Simulation summary

C6Al2Cl10N2S4 in P-1 by HSE06+D3 -> volume per atom 23.1 Å³ per atom; vs measured: volume = 22.63 Å³/atom (293 K, diffraction)
In4Al2P3Sb2As in #146 by HSE06 -> ΔHf -0.29 eV per atom
hafnium aluminum carbide (Hf4AlC3) in #194, -0.5% (11-20) biaxial strain by MS-PBEl -> DOS within ~0.4 eV of EF 0.214 states/eV per atom
ordered Ta0.25Nb0.75AsSe in #5, at p = 10 GPa by optB88-vdW -> DOS within ~0.4 eV of EF 0.609 states/eV per atom